{"compound": "MgSe2Sr", "space_group": "P4/mmm", "method": "PBEsol", "volume [Å³ per atom]": 25.8}
{"compound": "As2B3GaN2", "space_group": "Pmm2", "system": "at 4 GPa", "method": "rev-vdW-DF2", "lattice constant a [Å]": 3.170, "lattice constant b [Å]": 5.914, "lattice constant c [Å]": 5.486, "density [g/cm³]": 4.521, "mean distance to the nearest neighbour [Å]": 1.629, "shortest distance from Ga to its first shell of neighbours [Å]": 1.807}
{"compound": "ordered Mg0.5Zn0.5O", "space_group": "P3m1", "system": "(0001) biaxial strain, ε = +3%", "method": "rSCAN", "volume [Å³ per atom]": 12.0}
{"compound": "InLiLu4S8", "space_group": "F-43m", "method": "PBE+rVV10L", "mean electron mass [electron masses]": 0.25}
{"compound": "NTa", "space_group": "I41md", "method": "PBE", "theoretical band gap [eV]": 0.58, "experiment": "NTa (ε, hexagonal, P-62m): band gap = 0 eV (a metal, no gap)"}
{"compound": "IInLiP", "space_group": "R3m", "method": "GLLB-SC", "mean electron mass [electron masses]": 0.42}
{"compound": "Cd2HgMgTe4", "space_group": "Cm", "system": "+1.2% axial strain in the [001] direction", "method": "PBE+D3(BJ)", "mean electron mass [electron masses]": 0.07}
{"compound": "HgCd2Zn2S5", "space_group": "R3m", "method": "PBEsol", "theoretical band gap [eV]": 0.57}
{"compound": "ordered CdSe0.8Te0.2", "space_group": "C2/m", "method": "PET-OMat-S (machine-learned potential)", "shear modulus (Hill average) [GPa]": 26.11, "Young's modulus (Hill average) [GPa]": 67.22}
{"compound": "Pb5C3Ge2", "space_group": "P3m1", "method": "PET-MAD-S 1.6 (machine-learned potential)", "energy of formation [eV per atom]": 1.08}
{"compound": "anatase-type O2Sn", "space_group": "I41/amd", "method": "PBEsol", "lowest optical phonon at the zone centre (negative if imaginary) [cm⁻¹]": 142.7, "mean electronic relative permittivity": 4.188, "long-wavelength refractive index (mean over directions)": 2.046, "experiment": "O2Sn (rutile, P42/mnm): electronic permittivity = 3.92 (low temperature), refractive index = 2.006"}
{"compound": "Au4In7Sb", "space_group": "Amm2", "system": "at 4 GPa", "method": "LAK", "density of states within about 0.4 eV of the Fermi level [states/eV per atom]": 0.312}
{"compound": "MnNiP", "space_group": "P-62m", "system": "(0001) biaxial strain, ε = -0.8%", "method": "PET-OMat-S (machine-learned potential)", "volume [Å³ per atom]": 11.3}
{"compound": "AlAu", "space_group": "R-3m", "method": "PBEsol", "remark": "doubtful", "mean Fermi velocity [10⁵ m/s]": 10.57}
{"compound": "Co4Fe3Ge3Ni2", "space_group": "P-3m1", "method": "PET-OMat-S (machine-learned potential)", "remark": "without LO-TO splitting", "top optical phonon [cm⁻¹]": 238}
{"compound": "ordered Ga0.5Al0.5Sb", "space_group": "P-4m2", "method": "WC", "theoretical smallest direct gap [eV]": 0.516}
{"compound": "Li2NiO7P2", "space_group": "Imma", "method": "PET-OMat-S (machine-learned potential)", "volume [Å³ per atom]": 12.8}
{"compound": "Cd3GeIn2O8", "space_group": "Cm", "system": "-2% axial strain in the [100] direction", "method": "PBE", "hole mass (harmonic mean over directions) [m_e]": 4.001}
{"compound": "Gd4Ir9Si5", "space_group": "R-3m", "method": "PBE+U", "lattice constant a [Å]": 5.570, "lattice constant c [Å]": 34.14}
{"compound": "AlLaO3", "space_group": "R3m", "method": "HSE06@PBE", "theoretical band gap [eV]": 4.95, "experiment": "AlLaO3 (perovskite, R-3c): band gap = 5.6 eV"}
{"compound": "t-O2Zr", "method": "AM05", "remark": "doubtful", "hole mass (harmonic mean over directions) [m_e]": 1.536}
{"compound": "PtZn", "space_group": "P63/mmc", "method": "PBEsol", "mean Fermi velocity [10⁵ m/s]": 5.420}
{"compound": "Hf2SSe3", "system": "sheet", "method": "PBE0@PBE", "theoretical band gap [eV]": 2.12}
{"compound": "Fe2NiPt", "space_group": "Pmmm", "system": "(001) biaxial strain, ε = +1%", "method": "SevenNet-0 (machine-learned potential)", "energy relative to the unstrained cell [meV/atom]": 1.591, "mean in-plane stress, positive in tension [GPa]": 2.066}
{"compound": "Ba3O9SnTi2", "space_group": "Amm2", "system": "+0.8% axial strain in the [001] direction", "method": "PBE", "volume [Å³ per atom]": 13.6}
{"compound": "Mg4O8SiSn", "space_group": "F-43m", "system": "(001) biaxial strain, ε = +1.5%", "method": "MACE-MPA-0 (machine-learned potential)", "energy relative to the unstrained cell [meV/atom]": 3.464, "mean in-plane stress, positive in tension [GPa]": 3.336}
{"compound": "HInO2", "space_group": "Pmn21", "system": "(001) biaxial strain, ε = -3.6%", "method": "PBEsol", "theoretical smallest direct gap [eV]": 1.831, "experiment": "HInO2 (Pmn21): optical gap = 3.7 eV (at an unstated temperature, by diffuse reflectance, on a powder)"}
{"compound": "AgCo2Cu2", "space_group": "R-3m", "method": "r²SCAN", "volume [Å³ per atom]": 12.5}
{"compound": "H4HfSc", "space_group": "R-3m", "method": "PET-MAD-S 1.6 (machine-learned potential)", "remark": "without LO-TO splitting", "top optical phonon [cm⁻¹]": 1395}
{"compound": "InGaAl2P4", "space_group": "P-42m", "system": "-2.4% uniaxial strain along [001]", "method": "HSE06@PBE", "theoretical band gap [eV]": 2.26}
{"compound": "bcc Fe", "space_group": "Im-3m", "system": "initial structure: Fmmm", "method": "EAM (force field)", "volume [Å³ per atom]": 11.8, "experiment": "volume = 11.78 Å³/atom (diffraction)"}
{"compound": "BiLiO2", "space_group": "P-6m2", "method": "LDA", "hole mass (harmonic mean over directions) [m_e]": 0.228}